Simulation summary

formula, symmetry, system, experimental value, theory, remark, calculated VBM–CBM gap [eV]
titanium zirconium oxide (TiZrO4), P-4m2, -, "TiZrO4 (alloy, Pbcn): band gap = 3.65 eV (diffuse reflectance at room temperature)", vdW-DF-cx, -, 2.37
sodium manganese phosphide (NaMnP), P4/nmm, -, -, HSE06, -, 0.00
rock-salt EuS, -, -, "band gap = 1.6 eV (4f level to conduction band, approximate)", PBEsol, -, 0.00
tetragonal PbTiO3, P4mm, -, -, PBE, -, 1.78
SnGeSTe, R3m, "-3.6% biaxial strain in the (0001) plane, other dimensions held", -, rev-vdW-DF2, doubtful: so small a gap may close between the k-points, 0.03
CoSe, P63/mmc, on the lattice of TiSe, -, revPBE, -, 0.00
zirconium titanium selenide (ZrTiSe4), P21/m, -, -, r²SCAN, -, 0.46
Zr3CN2, P-3m1, -, -, revTPSS, -, 0.00
FePO4, Cmcm, spins alternating (001) planes, -, LDA, doubtful: the gap is so narrow that the bands may be crossed or inverted, 0.13
Ga2AlP3, P3m1, -, -, GW (G0W0 from PBEsol), -, 2.12
tetragonal BiOBr, -, -, band gap = 2.7 eV, PBE0@PBE, -, 3.77
Bi2FeAlO6, Pmm2, -, -, HSE06, not the ground state, 3.04
cubic Cs2AgInCl6, -, -1% uniaxial strain along [111], -, HSE06@PBE, -, 2.25
SnGeO4, P321, at 1 GPa, -, r2SCAN+rVV10, -, 2.82
potassium telluride (K2Te3), Pnma, +2.25% biaxial strain in the (001) plane, -, PBEsol, "doubtful: the k-points may have missed a band edge, or a crossing of bands", 0.71
intermetallic VAu4, I4/m, +2.4% biaxial strain in the (110) plane, -, PBE, -, 0.00